Calculated properties

According to HSEsol, Zn$_2$Mg$_2$S$_3$Se in P3m1 has a calculated minimum direct energy gap of 2.759 eV. As measured, Te (P3121) at ambient pressure has a volume of 33.94 Å³/atom (diffraction). At the r²SCAN+rVV10+SOC level, t-tellurium (under 1.5 GPa) shows an atomic volume of 32.5 A^3/atom. At the PET-OMat-S (machine-learned potential) level, Co$_3$RuGeSi$_3$ in R3 shows a bulk modulus B$_0$ of 196 GPa. According to MACE-MPA-0 (machine-learned potential), TiWN2 in R-3m (on the lattice of TiNbN2) (remark: without LO-TO splitting) has a highest optical phonon frequency at Γ of 425 1/cm. According to PBE+U, MnInCoO$_4$ in C2/c has an E$_f$ of -1.78 eV/atom. As measured, Li3N (P6/mmm) has a volume of 11.36 Å³/atom (diffraction). At the PBE level, Li3N in P6/mmm shows an atomic volume of 11.1 A^3/atom. At the PBE level, normal spinel cobalt gallate (under uniaxial strain of +2% in the [110] direction, other dimensions fixed) shows a largest atomic spin magnetic moment of 2.545 μ_B, a strain energy per atom of 3.446 meV per atom and an axial stress under uniaxial loading (tensile positive) of 5.421 GPa. According to PBEsol, MnMg$_4$O$_5$ in I4/mmm (ε$_{biax}$ = -1% in the (001) plane) has an atomic volume of 9.5 A^3/atom. In the lab, TiZrBa2O6 (alloy, Pm-3m) shows a band gap of 3.3 eV (diffuse reflectance). According to rSCAN, TiZrBa$_2$O$_6$ in Fm-3m has a calculated VBM–CBM gap of 2.65 eV. According to PBEsol, Sc$_2$YN$_3$ in Immm (under uniaxial strain of +1% in the [100] direction, other dimensions fixed) has a mean nearest-neighbour (NN) spacing of 2.262 angstrom, a shortest Sc nearest-neighbour distance of 2.237 angstrom and a distance from Sc to its farthest first-shell neighbor of 2.322 angstrom. At the MACE-MPA-0 (machine-learned potential) level, H$_2$Mg$_2$SiO$_5$ in Imm2 shows a G$_{VRH}$ of 26.66 GPa, an isotropic Young's modulus in the Voigt–Reuss–Hill (VRH) scheme of 70.83 GPa, a VRH Poisson's ratio of 0.329, an aggregate compressional wave velocity V$_P$ of 6.906 km/s, a v$_t$ (polycrystal) of 3.490 km/s and a Debye temperature from elastic constants of 508.2 K. At the PBEsol level, SnVS$_4$ in P3m1 (ε$_{biax}$ = -0.75% in the (0001) plane) shows a largest atomic spin magnetic moment of 1.034 μ_B.